Simulation summary

Mg₄ZnO₅ (space group C2/m) | DFT-PBEsol | theoretical electronic band gap: 3.4 eV
CoCu (space group P-6m2), (11-20) surface, 3.7 Å film | DFT-PBEsol | theoretical electronic band gap: 0.0 eV
wurtzite BAs (space group P6₃mc) | GW (G0W0 from PBE) | theoretical electronic band gap: 1.7 eV [measured: BAs (F-43m): band gap 1.8 eV (approximate value)]
ZnTe | HSE06@PBE | theoretical electronic band gap: 1.9 eV [measured: band gap 2.25 eV (sphalerite, at Γ)]
HfZr2TiS6O2 (space group C2) | WC | theoretical electronic band gap: 0.6 eV
LuTaO₄(001) (space group P2/c), slab thickness = 7.9 Å | DFT-PBE | theoretical electronic band gap: 3.2 eV
ScAlN₂ (space group C2/m) | DFT-PBE | theoretical electronic band gap: 0.8 eV
RhSi(010) (space group P2₁/c), slab thickness = 6.9 Å | SCAN | theoretical electronic band gap: 0.0 eV
Cu2InGaO4 (space group P-3m1), (10-10) surface, 10.9 Å film | revPBE+D3(BJ) | theoretical electronic band gap: 0.4 eV
GaAl₃As₃Sb(010) (space group Cm), slab thickness = 10.2 Å | PBE+D3(BJ) | theoretical electronic band gap: 0.6 eV
Y2AlSi2 (space group Immm), (100) surface, 4.1 Å film | PW91 | theoretical electronic band gap: 0.0 eV
CaMg₃F₈ (space group Pm3̄m) | PBE0@PBE | theoretical electronic band gap: 9.1 eV
S-phase MgCuAl₂(001), slab thickness = 3.5 Å | DFT-PBE | theoretical electronic band gap: 0.0 eV
Sc₂In₂AlGaN₆ (space group Cm) | DFT-PBE | theoretical electronic band gap: 1.3 eV
CdZnCl2Br2 (space group Cm), sheet, 1 layer | PBE+D3(BJ) | theoretical electronic band gap: 3.5 eV
rock-salt BaSe (space group Fm3̄m) | GLLB-SC | theoretical electronic band gap: 4.1 eV [measured: band gap 3.58 eV]
ZrAl₂Ru₃ (space group P3̄m1) | DFT-PBEsol | theoretical electronic band gap: 0.0 eV
GaScO₃ (space group C2/m) | DFT (LDA) | theoretical electronic band gap: 3.2 eV
wurtzite CdS | DFT (LDA) | theoretical electronic band gap: 0.9 eV [measured: band gap 2.42 eV]
KNi₂S₂(101) (space group I4/mmm), slab thickness = 11.0 Å | DFT-r2SCAN | theoretical electronic band gap: 0.0 eV [measured: bulk KNi2S2 (I4/mmm): band gap 0 eV (a metal, no gap)]
HfTiZr₂O₈ (space group P4̄2m) | PBEsol0 | theoretical electronic band gap: 5.7 eV
WTe₂, nanosheet | DFT-HSE06 | theoretical electronic band gap: 1.7 eV
AlB₃N₂P₂(010) (space group Cm), slab thickness = 7.6 Å | HSE06@PBE | theoretical electronic band gap: 1.7 eV
In₃As₂Sb(100) (space group I4̄m2), slab thickness = 4.4 Å | DFT-PBEsol | theoretical electronic band gap: 1.1 eV
VTaO₄ (space group I4₁md) | SCAN | theoretical electronic band gap: 0.5 eV
LiTaO₃ (space group R3̄c) | HSE06@PBE | theoretical electronic band gap: 5.1 eV [measured: LiTaO3 (R3c): band gap 4.8 eV]
orthorhombic PtSi(001) (space group Pnma), slab thickness = 9.0 Å | DFT-PBEsol | theoretical electronic band gap: 0.0 eV [measured: bulk PtSi (B31, Pnma): band gap 0 eV (a metal, no gap)]
GaSe (space group C2/m), nanosheet, N = 3 layers | rev-vdW-DF2 | theoretical electronic band gap: 0.9 eV [measured: GaSe (monolayer, P-6m2): band gap 3.5 eV (monolayer, film, scanning tunnelling spectroscopy)]
TiW2MoSe4Te3S (space group Pm) | HSEsol | theoretical electronic band gap: 0.0 eV
Ge₃Sn₃N₈ (space group Pm) | DFT-PBEsol | theoretical electronic band gap: 0.7 eV
Cd3Se2Te (space group P3m1) | HSEsol | theoretical electronic band gap: 0.9 eV
W₂SSe₃ (space group P2/m) | PBE+D3(BJ) | theoretical electronic band gap: 0.8 eV